DFT results

At the r²SCAN+SOC level, GaPd3Mg2 [P-3m1] shows an electronic density of states near the Fermi level (within about 0.2 eV) of 0.371 states/eV per atom. According to r2SCAN meta-GGA, Cd2Li2Cs2Te3Se [C2] has a volume of 33.1 A^3/atom. According to BEEF-vdW, GaPdV [P-62m] (remark: doubtful) has an E_form of -0.21 eV/atom. At the MS-PBEl level, InSrBa2C [P4/mmm] shows an electronic density of states near the Fermi level (within about 0.2 eV) of 1.613 states/eV per atom. According to WC, B2NP [I-42d] has a volume of 8.5 A^3/atom. At the BEEF-vdW level, TlCuO2 [R-3m] shows an electronic density of states near the Fermi level (within about 0.2 eV) of 0.799 states/eV per atom and an average electron speed at the Fermi level of 1.391 10⁵ m/s. When SrZnO2 (Pnma) is measured, the band gap is 3.95 eV (nanostructure, optical absorption edge). According to vdW-DF2, strontium zinc oxide [R-3m] has a calculated minimum direct band gap of 1.941 eV. At the GGA-PBEsol level, YLa3Se4 [Pm-3m] shows an electronic density of states near the Fermi level (within about 0.4 eV) of 0.536 states/eV per atom, a shear modulus (VRH average) of 34.23 GPa, a Hill Young's modulus E_H of 89.88 GPa, a maximum phonon frequency at Γ (simulation cell) of 198.2 1/cm, a ΔH_mix relative to LaSe (Fm-3m) and YSe (Fm-3m) of 26.54 meV atom⁻¹ and a ν_H of 0.313. At the GGA-PBEsol level, NbScP2 [R-3m] shows a C13 of 103.0 GPa, a C33 of 217.2 GPa, a C44 of 119.9 GPa, a ν_H of 0.251, a longitudinal sound speed in the polycrystalline material of 7.144 km/s and a S-wave velocity of the polycrystalline material of 4.120 km/s. According to HSE06 hybrid DFT, TaKAs2 [I-42d] has a volume of 34.1 A^3/atom. Experiment gives SrMoO4 (I41/a) a formation enthalpy of -370 kcal/mol (298 K). At the GGA-PBEsol level, strontium molybdate [P21/m] shows an E_form of -2.54 eV/atom. According to SevenNet-0 (machine-learned potential), AlNiY [P-62m] has a volume of 18.3 A^3/atom. At the r2SCAN meta-GGA level, Mo2HfCN2 [I4mm] shows an E_form of -0.69 eV/atom. At the HSE06+BSE level, SnLaSbO6 [P312] (remark: doubtful) shows a binding energy of the first direct exciton of 0.659 eV, a lowest optically allowed excitonic transition energy of 4.545 eV and a refractive index at 589 nm including excitonic effects of 1.940. According to r2SCAN meta-GGA, Ag2NiY3 [P4/mmm] has a C33 of 115.2 GPa, a C44 of 28.31 GPa, a ν_H of 0.331, a longitudinal sound speed in the polycrystalline material of 4.146 km/s, a S-wave velocity of the polycrystalline material of 2.083 km/s and a Debye temperature Θ_D from the average sound velocity of 247.4 K. At the GGA-PBEsol level, AlYO2S [P4mm] shows a shear modulus (VRH average) of 68.60 GPa, a Hill Young's modulus E_H of 174.1 GPa, a C11 of 248.4 GPa, a C12 of 111.4 GPa and a C13 of 65.54 GPa. When AgAlTe2 (I-42d) at ambient pressure is measured, the band gap is 2.27 eV (300 K, room-temperature measurement quoted from Tell et al.). According to MN12-SX, silver aluminum telluride [I-42d] (P = 8 GPa) has a calculated electronic band gap of 2.34 eV. At the LMBJ level, Ca3BAsO3 [P63/mmc] shows a calculated electronic band gap of 3.54 eV. According to GGA-PBEsol, PtNb4 [C2/m] has a B_0 of 208 GPa. At the HSE06+D3(BJ) level, Re2WS2Se4 [Cm] shows a volume of 18.3 A^3/atom. Experiment gives SrO (Fm-3m) a volume of 17.01 Å³/atom (diffraction). At the HSE06 hybrid DFT level, strontium oxide [P42/mnm] shows a volume of 22.6 A^3/atom. At the GGA-PBEsol level, SnSiO4 [Cmmm] shows an E_form of -2.17 eV/atom. At the vdW-DF2 level, SrPdH4 [Immm] (+4.5% shear strain between [001] and [100]) shows an elastic strain energy of 0.232 meV atom⁻¹ and a σ_shear of 0.130 GPa. At the EAM (force field) level, Ti4TaCo3 [P4/mmm] (+1.6% uniaxial strain along [110]) (remark: doubtful; without LO-TO splitting) shows a highest Γ-point phonon frequency of 271 1/cm. At the GGA-PBEsol level, MgCdCaSi2 [I-4m2] shows a C33 of 104.7 GPa, a C44 of 5.30 GPa and a ν_H of 0.390. According to DFT-LDA, GaInKNaF6 [F-43m] has a Debye temperature Θ_D from the average sound velocity of 322.6 K. At the HISS level, SnGe12Si3 [P3m1] shows a volume of 22.6 A^3/atom. When BaAl2O4 (P63) is measured, the formation enthalpy is -557.88 kcal/mol (298 K). At the DFT-LDA level, barium aluminate [Ama2] (remark: doubtful: it includes the strain energy of another functional's geometry) shows an E_form of -3.36 eV/atom. At the r2SCAN meta-GGA level, Cu3Ag5 [P4/mmm] (uniaxial strain ∥ [110]: +1.5%) (remark: without LO-TO splitting) shows a highest Γ-point phonon frequency of 230 1/cm. At the r2SCAN meta-GGA level, Au2CuLa4Ge [Pmm2] shows an E_form of -0.71 eV/atom. At the rVV10 level, Zr2W2S7Se [P3m1] (remark: without LO-TO splitting) shows a highest Γ-point phonon frequency of 391 1/cm. At the vdW-DF2 level, MgCuAl [Imma] (at 10 GPa) shows a calculated electronic band gap of 0.00 eV.